Calculations on Ca$_3$Ag$_3$As$_2$P (P-62c) with PET-OMat-S+D3(BJ) (machine-learned potential) yield a shear modulus (VRH average) of 43.29 GPa, an E$_{Hill}$ of 107.7 GPa, a highest Gamma-point phonon wavenumber of the calculated cell of 261.7 1/cm and an energy difference ΔE with respect to the P-62m ordered configuration of -3.037 meV/atom. Calculations on CdMg$_3$S$_2$Se$_2$ (P3m1) with PET-OMAD-S (machine-learned potential) yield an average volume per atom of 24.8 Å^3/atom. With PBE, we obtain for YBiCr$_2$O$_6$ (R3) a maximum spin magnetic moment on a single atom of 2.461 μ_B and a directional harmonic mean hole mass ⟨1/m$_h$*⟩⁻¹ of 1.476 mₑ. Calculations on WPCl (P-6m2) with SCAN yield a density of states N(E) averaged over approximately E$_F$ ± 0.2 eV of 0.605 states/eV per atom. Calculations on Fe2InSb (P-6m2) with PBEsol yield a formation enthalpy of 0.05 eV atom⁻¹. Calculations on CSi$_9$ (I-4) with PET-OMat-S (machine-learned potential) yield a bulk modulus B$_0$ of 99 GPa. Calculations on RuCoSi$_2$ (P2$_1$) (+3.6% shear strain between [010] and [100]) with PET-OMat-S (machine-learned potential) yield an energy relative to the unstrained structure of 5.306 meV/atom and a σ$_{shear}$ of 3.868 GPa. With SevenNet-l3i5 (machine-learned potential), we obtain for MnCoPd$_3$Ni$_3$ (P-4m2) an average volume per atom of 12.9 Å^3/atom. In experiments on K2Au3 (Immm), the volume is 27.04 Å³/atom (diffraction). Calculations on K$_2$Au$_3$ (Immm) with PET-MAD-S 1.6 (machine-learned potential) yield an average volume per atom of 27.3 Å^3/atom. With PET-OMat-S (machine-learned potential), we obtain for HfNbTi$_2$O$_8$ (P422) (remark: without LO-TO splitting) an ω$_{max}$(Γ) of 693 1/cm. Calculations on K$_3$PtFeO$_4$ (Cmcm) with PBE+U yield a magnetic moment of 0.00 μB/atom. With r²SCAN, we obtain for a free-standing 2D crystal of HfSe$_2$ an EA of 4.94 eV. Experiment gives TlBr (Pm-3m) a = 3.97 Å (cubic) and a density of 7.557 g/cm³ (B2). With PBE, we obtain for CsCl-type TlBr a cell length a of 4.045 Å, a volumetric mass density of 7.133 g/cc and an average nearest-neighbor distance of 3.503 Å. With PBEsol, we obtain for Ti5C2N3 (R-3m) (-1% biaxial strain in the (0001) plane) a cell length a of 2.968 Å, a c-axis length of 36.95 Å, a volumetric mass density of 5.397 g/cc, an average nearest-neighbor distance of 2.098 Å, a shortest center-to-vertex distance in the Ti coordination polyhedron of 2.091 Å and a distance from Ti to its farthest first-shell neighbor of 2.134 Å. Calculations on Ag$_{10}$Cu$_2$Sn$_3$Sb (Pm) with PBE yield a density of states N(E) averaged over approximately E$_F$ ± 0.4 eV of 0.262 states/eV per atom. When BN (hexagonal, AA' stacking, P63/mmc) is measured, the highest zone-centre phonon is 1366 cm⁻¹ (Raman spectroscopy). Calculations on BN (Fmm2) with r2SCAN+rVV10 (remark: without LO-TO splitting) yield an ω$_{max}$(Γ) of 1373 1/cm. Calculations on Hf3CN2 (C2/m) with rSCAN (remark: doubtful: it includes the strain energy of another functional's geometry) yield an energy difference ΔE with respect to the C2/m arrangement having 50% dissimilar-atom pairs of 9.093 meV/atom. With PBE, we obtain for ZnSnCl6 (R-3) a m$_e$* of 0.53 mₑ. Calculations on SnGeS$_2$ (P4/nmm) with rev-vdW-DF2 yield a formation enthalpy of -0.31 eV atom⁻¹. With PET-MAD-S 1.6 (machine-learned potential), we obtain for Si$_2$CN$_4$ (Aea2) an average volume per atom of 13.2 Å^3/atom. With r²SCAN, we obtain for In$_3$GaAsSb$_3$ (Pmm2) (+1.8% shear strain between [100] and [010]) an energy relative to the unstrained structure of 0.505 meV/atom and a σ$_{shear}$ of 0.286 GPa. With PBE+U, we obtain for Li$_5$FeSi$_2$O$_8$ (C2) a cell length a of 7.380 Å, a b-axis length of 7.486 Å, a c-axis length of 6.276 Å and a β (conventional cell) of 90.40 degrees. With r²SCAN, we obtain for Zr2CSi (Pmmn) (at 4.5 GPa) a density of states N(E) averaged over approximately E$_F$ ± 0.2 eV of 0.223 states/eV per atom. Calculations on Cu$_5$As (R32) with SevenNet-l3i5 (machine-learned potential) yield a lowest optical phonon frequency at Γ (imaginary shown as negative) of 81.24 1/cm.